Rb2HfTe3 (space group Cmc21); PBE; volume: 44 Å³ per atom
Nb4Te17I4 (space group C2/c); r2SCAN+rVV10; volume: 35 Å³ per atom
Ni6Sb2O11 (space group P-1); r2SCAN+U; volume: 11 Å³ per atom
Zn2Zr7Te2 (space group C2/m); r2SCAN; volume: 21 Å³ per atom
Bi2LaO4Br (space group P4/mmm); r2SCAN; volume: 19 Å³ per atom
Ni2CdF9 (space group P1); r2SCAN+U; volume: 12 Å³ per atom
SnNiTh (space group Pnma); r2SCAN; volume: 22 Å³ per atom; vs experiment: SnNiTh (F-43m): volume 23.31 Å³/atom (diffraction)
CaSiN2 (space group I-42d); HSE06; volume: 12 Å³ per atom; vs experiment: CaSiN2 (Pbca): volume 12.11 Å³/atom (150 K, diffraction)